Simulation summary

formula, space group, system, method, remark, result, expt.
Ruddlesden–Popper LiLaTiO4, -, -0.75% biaxial strain parallel to (001), GGA-PBE, -, calculated minimum direct band gap 2.434 eV, -
Cd2SSe, P63mc, on the lattice of Hg2SSe, GGA-PBEsol, -, frequency of the lowest Γ-point optical mode (negative values denote imaginary frequencies) 27.70 1/cm, -
lanthanum silver tantalum oxide (LaAgTa2O7), I-4m2, -, PET-OMat-S (machine-learned potential), -, V/N 15.1 Å^3/atom, -
Ge2 Si1 Sn1, Pmm2, -2% biaxial strain parallel to (010), r2SCAN0, "doubtful: the step to a band edge, which was taken from another method's bands, may not hold here", calculated minimum direct band gap 1.264 eV, -
rock-salt HfC, -, -, GGA-PBE, without LO-TO splitting, ω_max(Γ) 427 1/cm, -
zinc-blende CdS, F-43m, [111] axis strained uniaxially by +1%, HSE, -, calculated minimum direct band gap 1.722 eV, "unstrained CdS (zincblende, F-43m): band gap = 2.4 eV (300 K, direct)"
As1 In4 P2 Sb1, R3m, -, r²SCAN, -, V/N 28.7 Å^3/atom, -
3C-SiC, F-43m, "+2.4% uniaxial strain along [001], other dimensions held", Tersoff (force field), -, strain energy 7.678 meV per atom; uniaxial tensile stress (negative in compression) 10.31 GPa, -
B1 N1, Fmm2, -, GW (G0W0 from PBE), -, calculated minimum direct band gap 6.219 eV, "B1 N1 (hexagonal (h-B1 N1), P63/mmc): smallest direct gap = 6.4 eV (film, 300 K, photocurrent spectroscopy)"
Cd2 Mg2 S3 Te1, P3m1, -, GGA-PBE, -, second-order elastic constant C13 32.36 GPa; second-order elastic constant C33 76.41 GPa; second-order elastic constant C44 13.79 GPa; Poisson's ratio (Voigt–Reuss–Hill average) 0.345; polycrystalline longitudinal elastic wave velocity v_l 4.240 km/s; shear sound speed (polycrystalline) 2.063 km/s, -
PbSi2N4, P21/m, -, GGA-PBEsol, -, electron effective mass 0.41 m_e, -
Hf1 S1 Se1, -, "2D sheet, biaxially strained in plane by +2%", r²SCAN, doubtful, ionization potential (IP) 6.30 eV, -
lead tin selenide (PbSn4Se5), I4/mmm, -, PET-OMAD-S (machine-learned potential), -, G_VRH 21.96 GPa; E_VRH 57.47 GPa; second-order elastic constant C11 79.83 GPa; second-order elastic constant C12 60.10 GPa; second-order elastic constant C13 10.20 GPa; second-order elastic constant C33 129.5 GPa, -
magnesium cadmium sulfide (MgCdS2), R-3m, +0.75% biaxial strain parallel to (0001), LDA, -, V/N 18.5 Å^3/atom, -
bismuth titanium aluminum oxide (Bi2TiAlO6), Amm2, [010] axis strained uniaxially by -1%, GGA-PBEsol, -, lattice parameter a 7.750 Å; unit-cell edge length b 5.424 Å; cell length c 5.606 Å; mass density 8.298 g/cm3; average nearest-neighbor distance ⟨d_NN⟩ 1.959 Å; shortest bond length from O to its first coordination sphere 1.872 Å, -
cobalt nickel phosphide (Co7NiP4), Pm, -, GGA-PBE, -, V/N 10.7 Å^3/atom, -